First-principles data

PBE+D3(BJ) run on TaMoS₂Se₂ [P3m1], under biaxial strain of -3% in the (0001) plane finished: mean atomic volume = 18.3 Å³ per atom
LDA run on B2 CoFe [Pm3̄m] finished: mean atomic volume = 10.6 Å³ per atom; vs expt.: volume 11.66 Å³/atom (diffraction)
PBEsol run on ordered Hf₀.₂₅Zr₀.₇₅S₂ [Amm2] (remark: doubtful) finished: harmonic average of the effective mass of holes over crystal directions = 0.347 m₀
MACE-MPA-0 (machine-learned potential) run on NaCuGaS3 [Imm2] finished: formation energy per atom = -0.34 eV per atom
PW91 run on SrSn₃O₄ (strontium tin oxide), ultrathin sheet (remark: doubtful) finished: E_vac − E_CBM = 1.32 eV
LDA run on Co6IrNi [P-6m2] finished: net magnetic moment μ = 1.27 μB per atom
LDA run on ZnSc₂S₄ (zinc scandium sulfide), ultrathin sheet (remark: doubtful) finished: mean density of states in a window of roughly ±0.2 eV centred on E_F = 0.349 states/eV per atom
PET-OMAD-S (machine-learned potential) run on GaAl₅N₆ (gallium aluminum nitride) [Pm] finished: bulk modulus = 192 GPa
RPBE run on cubic perovskite KZnF₃ [Pm3̄m] finished: computed energy gap = 4.22 eV
PBEsol run on FeMn3Zn4 [P4/mmm], +3% biaxial strain in the (001) plane finished: net magnetic moment μ = 1.33 μB per atom
vdW-DF2 run on Zn8S7Se [P3m1] finished: computed minimum vertical band gap = 1.139 eV
r2SCAN+D3(BJ) run on WMo₃S₆Se₂ [Cm], +4.5% (100) biaxial strain, out-of-plane dimension fixed finished: mean nearest-neighbour (NN) spacing = 2.455 angstrom, shortest W–neighbor distance in the first coordination shell = 2.432 angstrom, maximum first-shell W–neighbour separation r_max = 2.557 angstrom
HSE06 run on Ga₂NP [P4̄m2] finished: computed minimum vertical band gap = 0.328 eV
PBEsol run on chalcopyrite LiInTe₂ finished: stiffness matrix element C13 = 22.66 GPa, stiffness matrix element C33 = 38.29 GPa, stiffness matrix element C44 = 14.82 GPa, ν_H = 0.324, polycrystalline P-wave velocity = 2.866 km s⁻¹, isotropic aggregate V_S = 1.462 km s⁻¹
rev-vdW-DF2 run on ZrSnTe₄ (zirconium tin telluride) [P3m1], lattice fixed to that of TiSnTe₄ finished: mean nearest-neighbour (NN) spacing = 2.916 angstrom, mean Zr-site bond distance (CN = 6) = 2.902 angstrom
PBEsol run on Ta₂CSi [R3̄m] finished: formation energy per atom = -0.44 eV per atom
GFN1-xTB (tight binding) run on Ag2I3 [R-3c], at 4 GPa finished: mean density of states in a window of roughly ±0.2 eV centred on E_F = 0.794 states/eV per atom
PBE run on GeSSe, ultrathin sheet finished: mean in-plane stiffness (2D Young's modulus) = 71.53 N/m
PBE+D3(BJ) run on LiAlCl₂Br₂ [Cm] finished: formation energy per atom = -1.60 eV per atom
PET-OMAD-S (machine-learned potential) run on TaNbSe₂S₂I₄, ultrathin sheet, in-plane uniaxial ε = +3%, ⊥ shortest lattice translation, other dimensions kept constant finished: strain energy per atom = 4.385 meV/atom, uniaxial membrane stress (negative in compression) = 1.099 N/m
SevenNet-l3i5 (machine-learned potential) run on TiO₂(B) finished: mean atomic volume = 12.2 Å³ per atom; vs expt.: TiO2 (P42/mnm): volume 10.41 Å³/atom (diffraction)
PBEsol run on YScBN₃ [Imm2] finished: mean atomic volume = 11.6 Å³ per atom
PBE run on RuCo2PdSi8 [Pmmm], at 16 GPa finished: computed energy gap = 0.00 eV
PBEsol run on Pd₃Nb₂Se₈ (palladium niobium selenide) [Pbam], -3.6% strain along [100], no Poisson relaxation (remark: doubtful) finished: harmonic average of the effective mass of holes over crystal directions = 0.659 m₀